| formula | space group | measured | functional | remark | calculated bandgap energy [eV] |
|---|---|---|---|---|---|
| Ca₂YAgAsBr₅ | P3m1 | - | r2SCAN+rVV10 | - | 0.86 |
| Gd₈Si₈O₂₇ | P1 | - | HSE06 | - | 5.50 |
| Ba6Cu4Sc3InO10Se4 | Amm2 | - | HSE06 | - | 2.65 |
| CsAgHfSe₃ | P2₁/m | - | DD-RSH-CAM with spin-orbit coupling | - | 1.73 |
| B7O2N5F2 | P21/m | - | DD-r2SCANH | - | 7.73 |
| Hf₅Pt₂Cu₃In₃Pb₂ | Cm | - | HSE06 | - | 0.27 |
| La₁₀Mg₅Ga₂Ge₃O₂₉ | P1 | - | r2SCAN+U | - | 3.78 |
| Pm₂Ti₂O₇ | Fd-3m | - | HSE06 | 4f levels left out | 4.48 |
| In₆W₂TeO₁₈ | P321 | - | HSE06 | - | 3.97 |
| AlVSiO₆ | I-42d | - | HSE06 | - | 3.16 |
| LiPtRhO₄ | Imma | - | DD-RSH-CAM with spin-orbit coupling | - | 3.89 |
| Cd₃BeO₄ | P-43n | - | HSE06 | - | 1.41 |
| VMo2S4 | C2/m | - | HSE06 | - | 0.83 |
| SnTa2O6 | Pnma | - | HSE06 | - | 2.94 |
| CaCoAlO₄ | Pnma | - | r²SCAN | - | 1.69 |
| ilmenite-type ZnGeO₃ | - | - | HSE06 | - | 4.45 |
| Pb2ZnSi2O7 | Fddd | - | HSE06 | - | 4.47 |
| Th₂TaVN₆ | P2₁/c | - | r²SCAN | - | 0.05 |
| Ag24OS7Br8 | P-1 | - | r2SCANh | - | 1.09 |
| TlSrPb₂SnV₃O₁₂ | P-1 | - | HSE06 | - | 3.31 |
| Sc₂As | Ccce | - | r²SCAN | - | 0.00 |
| MnGa2S4 | I-4 | band gap = 3.47 eV (single crystal, in the basal plane, spectroscopic ellipsometry) | HSE06 | - | 3.52 |
| Gd10Lu3Sc3O24 | R3 | - | HSE06 | - | 5.04 |
| Pb2ThO4 | I4/mmm | - | HSE06 | - | 2.82 |
| CsKPtTe₃ | P-1 | - | HSE06 | - | 1.38 |
| Ba₂CeCdO₅ | Ima2 | - | r²SCAN | - | 2.51 |
| InAl₂P₃ | Cmc2₁ | - | HSE06 | - | 2.53 |
| CuV₂O₅ | P-1 | - | r2SCANh | - | 1.23 |
| Mg4Zn2As2Te3 | I-4m2 | - | HSE06 | - | 1.07 |
| alpha-GeSe | - | band gap = 1.14 eV (orthorhombic, single crystal) | HSE06 | - | 1.36 |
| Cd3I5 | P3m1 | - | DD-RSH-CAM with spin-orbit coupling | - | 3.26 |
| CuBe₂AlS₄ | Pmn2₁ | - | HSE06 | - | 3.97 |